Calculated properties

formula	symmetry	case	experiment	method	remark	result
trigonal TiSiC2	P3m1, no. 156	+3% biaxial strain in the (0001) plane, other dimensions held	-	GGA-PBEsol	-	nearest-neighbor distance averaged over all atoms 1.966 angstrom; shortest center-to-vertex distance in the C coordination polyhedron 1.913 angstrom; maximum distance from C to its first-shell neighbors 2.095 angstrom
trigonal PbGe2SiO8	P3m1, no. 156	-	-	GGA-PBEsol	-	calculated minimum direct energy gap 1.253 eV
InVP2Cl2	Pm	-1% biaxial strain in the (100) plane	-	rev-vdW-DF2	-	maximum distance from Cl to its first-shell neighbors 2.493 angstrom; perpendicular strain ε⊥ along the (100) normal 1.360 %
rhombohedral TiNbCo3Al3	R-3m, no. 166	-	-	r²SCAN	-	a-axis lattice constant 5.375 angstrom; unit cell dimension c 12.77 angstrom; ρ_calc 6.216 g/cc; nearest-neighbor distance averaged over all atoms 2.633 angstrom
cubic BaZrO3	Pm-3m	started as Amm2	smallest direct gap 4.86 eV (cubic perovskite, UV-visible transmittance)	HSE06@PBE	-	calculated minimum direct energy gap 5.233 eV
rock-salt NbC	Fm-3m	-	formation enthalpy -33.2 kcal/mol (298 K)	GGA-PBEsol	-	ΔEf -0.65 eV/atom
SmSI-type HfNCl	-	-	band gap 3.5 eV (β, indirect, approximate)	r2SCAN+rVV10	-	calculated band gap 2.47 eV
Hf4SSeTe6	-	atomically thin sheet, on the lattice of Mo4SSeTe6	-	r2SCAN+D3(BJ)	doubtful	WF 4.55 eV
orthorhombic Sr2CaMn3O6	Fmmm, no. 69	-	-	PBE+U	-	magnetization M 0.00 μ_B/atom
tetragonal Pb8Sb4OH2	I4/mmm, no. 139	-	-	GGA-PBEsol	-	calculated band gap 0.00 eV
beta-NaS	P63/mmc	+3% biaxial strain in the (11-20) plane	unstrained NaS (R-3m): volume 26.23 Å³/atom (diffraction)	PET-MAD-S 1.6 (machine-learned potential)	-	volume 22.8 Å^3/atom
cubic LiTl	Fd-3m, no. 227	-	-	rVV10	-	calculated band gap 0.00 eV
cubic PbTi2SnO6	Fm-3m, no. 225	-	-	TPSS	-	calculated band gap 1.25 eV
trigonal Au7GeSi	P3m1, no. 156	-	-	PET-OMat-S (machine-learned potential)	-	volume 17.9 Å^3/atom
orthorhombic SnGeSi	Pmm2, no. 25	-0.75% uniaxial strain along [001]	-	RPBE	-	calculated band gap 0.00 eV
hexagonal WMoTe4	P-6m2, no. 187	-	-	r2SCAN+D3(BJ)-ATM	-	second-order elastic constant C33 40.07 GPa; second-order elastic constant C44 16.99 GPa; Hill-averaged Poisson ratio 0.191
beta-quartz SiO2	-	+1.2% biaxial strain in the (10-10) plane	SiO2 (amorphous): electron mass 0.5 m_e (film, tunnelling effective mass, thermally grown thin oxide, Fowler-Nordheim tunnelling)	GGA-PBEsol	-	electron effective mass 0.52 m0
trigonal Al2AsP	P3m1, no. 156	P3m1 order with 33% unlike pairs	-	GFN1-xTB (tight binding)	-	energy measured from that of the P3m1 ordering with an unlike-pair fraction of 17% -5.116 meV per atom
rhombohedral Zr3Mo3Si2	R32, no. 155	+2% biaxial strain in the (0001) plane	-	GGA-PBE	-	mean density of states in a window of roughly ±0.2 eV centred on EF 1.011 states/eV per atom
cubic MnCoAgSn	F-43m, no. 216	-0.8% uniaxial strain along [111]	-	SevenNet-l3i5 (machine-learned potential)	-	volume 16.0 Å^3/atom
tetragonal ZrS2	I41/amd, no. 141	-	-	GGA-PBEsol	-	relative total energy (Fm-3m phase taken as zero) -135.1 meV per atom
TaNb5As2P4	Imm2	+0.5% biaxial strain in the (001) plane	-	GGA-PBEsol	-	maximum distance from Nb to its first-shell neighbors 2.601 angstrom; perpendicular strain ε⊥ along the (001) normal -0.468 %
tetragonal Li2CrCoP2	P-4m2, no. 115	-	-	GGA-PBE	-	mean density of states in a window of roughly ±0.2 eV centred on EF 0.325 states/eV per atom; spin polarisation near the Fermi level -21.35 %; maximum local spin moment 1.697 μ_B
Co4Ti3Al	Im-3m	-	-	LDA	doubtful: it includes the strain energy of another functional's geometry	ΔEf -0.53 eV/atom
orthorhombic Ag5CoSn2	Pmm2, no. 25	at 2.5 GPa	-	PET-OMat-S (machine-learned potential)	-	volume 17.8 Å^3/atom
cubic Au4OS	P-43m, no. 215	-	-	GGA-PBEsol	doubtful	volume 20.1 Å^3/atom
rhombohedral PtCd	R-3m, no. 166	-	-	PW91	-	mean density of states in a window of roughly ±0.2 eV centred on EF 0.518 states/eV per atom; Fermi-surface average of vF 7.176 10⁵ m/s
monoclinic Nb3AsP2	Cm, no. 8	Cm order with 42% unlike pairs	-	SevenNet-0 (machine-learned potential)	-	ΔEf -0.84 eV/atom
tetradymite-type Sb2SeTe2	R-3m	+0.75% biaxial strain in the (0001) plane	-	PBE+D3(BJ)	-	energy relative to the unstrained structure 0.774 meV per atom; average in-plane normal stress (+ tensile, − compressive) 0.568 GPa
orthorhombic MgZnO2	Pmc21, no. 26	+2% uniaxial strain along [100], other dimensions held	-	rigid-ion Morse (force field)	-	energy relative to the unstrained structure 2.736 meV per atom; tension-positive uniaxial stress 3.660 GPa
Au3Ag2Sn	C2/m	+1.2% biaxial strain in the (001) plane	-	LDA	-	volume 17.8 Å^3/atom
simple cubic Sb	-	-	volume 31.55 Å³/atom (diffraction)	WC	-	volume 28.6 Å^3/atom